{"formula": "MgV2Br6", "sg": "C2/m, no. 12", "xc": "r²SCAN+D3(BJ)", "remark": "not the ground state", "⟨d_NN⟩ (Br site, 3-fold coordination) [Å]": 2.646}
{"formula": "Cu2SiS2Se", "sg": "Imm2, no. 44", "xc": "rev-vdW-DF2", "remark": "doubtful", "hole conductivity effective mass (directional harmonic mean) [mₑ]": 1.083}
{"formula": "CoPtB2", "sg": "Amm2, no. 38", "xc": "HSE", "N(E) within ~0.2 eV of E_F [states/eV per atom]": 0.298, "Fermi-surface average of v_F [10⁵ m/s]": 5.771, "Hill shear modulus [GPa]": 70.22, "Young's modulus E in the Hill approximation [GPa]": 195.9, "Poisson's ratio from the Hill-averaged bulk and shear moduli": 0.395, "polycrystalline longitudinal elastic wave velocity v_l [km/s]": 5.662}
{"formula": "CaTaGe", "sg": "P4/nmm", "xc": "GGA-PBEsol", "lowest zone-center optical phonon frequency (negative if imaginary) [cm^-1]": 122.6, "phonon-limited basal-plane resistivity at 300 K [μΩ-cm]": 24.30, "phonon resistivity ρ_ph parallel to c at T = 300 K [μΩ-cm]": 355.8, "electron-phonon mass enhancement parameter λ": 0.357, "mean free path of electrons at 300 K [nm]": 6.256}
{"formula": "Ca2CuSnN", "sg": "P4/mmm, no. 123", "xc": "MACE-MPA-0 (machine-learned potential)", "B_0 [GPa]": 50}
{"formula": "palmierite-type Ba3Nb2O8", "sg": "R-3m, no. 166", "case": "-2.4% biaxial strain parallel to (0001)", "xc": "SevenNet-l3i5 (machine-learned potential)", "cell volume per atom [Å³/atom]": 18, "experiment": "unstrained Ba3Nb2O8 (R-3m): volume 17.29 Å³/atom (diffraction)"}
{"formula": "RuIn3", "sg": "P42/mnm, no. 136", "case": "+1% biaxial strain parallel to (110)", "xc": "GGA-PBEsol", "remark": "without LO-TO splitting", "highest-frequency Γ mode without LO–TO splitting [cm^-1]": 252}
{"formula": "rock-salt ZnSe", "case": "+3% biaxial strain parallel to (001)", "xc": "GGA-PBEsol", "cell volume per atom [Å³/atom]": 19, "experiment": "unstrained ZnSe (F-43m): volume 22.55 Å³/atom (diffraction)"}
{"formula": "TiCoAl", "sg": "I4mm, no. 107", "xc": "GGA-PBEsol", "cell volume per atom [Å³/atom]": 13}
{"formula": "Sc3InGaN5", "sg": "Imm2", "xc": "r²SCAN", "calculated bandgap [eV]": 1.6}
{"formula": "Mg2HgZnS4", "sg": "R3m, no. 160", "xc": "GGA-PBEsol", "cell volume per atom [Å³/atom]": 22}
{"formula": "InAlAsBi", "sg": "Pmmn, no. 59", "xc": "HSEsol", "remark": "doubtful: the cells may differ in a second way, such as a distortion that only some of them made, so their differences needn't come from the stated change", "N(E) within ~0.2 eV of E_F [states/eV per atom]": 0.272}